compound & space group & system & theory & remark & result & expt. \\
\hline
WTi3Si4 & Pm & - & PW91 & doubtful: it includes the strain energy of another functional's geometry & formation energy -0.55 eV per atom & - \\
Fe4Co3Pt & #229 & - & PBEsol & - & elastic constant C44 142.1 GPa; largest spin moment on one atom 2.751 μB & - \\
pre-perovskite PbTiO3 & #87 & biaxially strained by +1.5% in the (001) plane & PBE & - & calculated smallest direct gap 2.446 eV & - \\
Cd2Zn3S5 & #160 & biaxially strained by +2.4% in the (0001) plane & PET-OMAD-S (machine-learned potential) & - & energy relative to the unstrained cell 8.692 meV/atom; mean in-plane stress, positive in tension 2.670 GPa & - \\
Sn2GeSiO8 & #65 & -2.4% axial strain in the [001] direction & GW (G₀W₀@PBE) & - & calculated band gap 3.43 eV & - \\
In5PSb4 & #160 & - & PBE & - & volume 34.4 Å³ per atom & - \\
hcp La & #194 & - & PBEsol & - & density of states within about 0.2 eV of the Fermi level 1.834 states/eV per atom; mean Fermi velocity 3.391 10⁵ m/s & - \\
RuRhCo & Imm2 & - & PET-OMat-S (machine-learned potential) & - & bulk modulus 208 GPa & - \\
Y2CoAg & P4/mmm & - & PBEsol & - & mean Fermi velocity 4.058 10⁵ m/s; spin polarisation near the Fermi level -2.05 %; largest spin moment on one atom 0.652 μB & - \\
Mg5ZnO6 & #12 & biaxially strained by -3% in the (001) plane & WC & - & calculated smallest direct gap 3.888 eV & - \\
Mg3ZnSi2O8 & #166 & - & HSE06 & - & calculated smallest direct gap 5.614 eV & - \\
Si & - & - & AM05 & - & volume 20.1 Å³ per atom & volume 20.02 Å³/atom (diffraction) \\
SnGeSi6O16 & C2 & +1% biaxial strain in the (010) plane & PBE+D3(BJ) & - & hole mass (harmonic mean over directions) 2.913 m_e & - \\
CuZnS2 & #115 & biaxially strained by +1% in the (110) plane & SevenNet-l3i5 (machine-learned potential) & - & volume 19.0 Å³ per atom & - \\
Sc4BN5 & #12 & - & PET-MAD-S 1.6 (machine-learned potential) & - & formation energy -1.38 eV per atom & - \\
NiSi & #59 & biaxially strained by +1.5% in the (001) plane & PBE & - & calculated band gap 0.00 eV & unstrained NiSi (Pnma): band gap 0 eV (metallic, no gap) \\